| compound | symmetry | case | method | remark | calculated band-gap energy [eV] | lab value |
|---|---|---|---|---|---|---|
| MgHg$_{4}$S$_{4}$Se | R3m, no. 160 | -1.6% biaxial strain in the (0001) plane | hybrid DFT (HSE06) | - | 0.8 | - |
| Rb$_{3}$ZnF$_{6}$ | P$\bar{1}$, no. 2 | - | DFT (r2SCAN) | - | 0.0 | - |
| Al$_{4}$As$_{3}$Sb | Pmm2, no. 25 | at 3 GPa | DSH | - | 1.5 | - |
| TiPt2S2Se4 | P3m1 | - | r²SCAN+rVV10 | - | 0.0 | - |
| CaAg4Au | R3m | - | DFT-PBEsol | - | 0.0 | - |
| CaB$_{2}$TiO$_{6}$ | R$\bar{3}$c, no. 167 | - | hybrid DFT (HSE06) | - | 5.0 | - |
| CuAlCl$_{4}$ | I$\bar{4}$, no. 82 | - | PBE0 | - | 5.4 | CuAlCl4 (P-42c): optical gap 4.3 eV (powder, diffuse reflectance edge) |
| MgIrAgAl | F$\bar{4}$3m, no. 216 | on the lattice of MgIrRhAl | DFT (r2SCAN) | - | 0.0 | - |
| NiCuTe | F$\bar{4}$3m, no. 216 | at 5 GPa | LDA+SOC | - | 0.0 | - |
| gamma-Mg$_{2}$SiO$_{4}$ | - | - | DFT (LDA) | - | 5.0 | Mg2SiO4 (forsterite, Pnma): band gap 8.7 eV (300 K, normal-incidence specular reflectance) |
| HfZrGe2O8 | I-4m2 | -0.8% biaxial strain in the (100) plane | DD-r²SCANH | - | 7.6 | - |
| RbIn$_{2}$TlSe$_{4}$ | P$\bar{6}$m2, no. 187 | +2% biaxial strain in the (10-10) plane, other dimensions held | DSH+SOC | doubtful: the k-points may have missed a band edge, or a crossing of bands | 1.6 | - |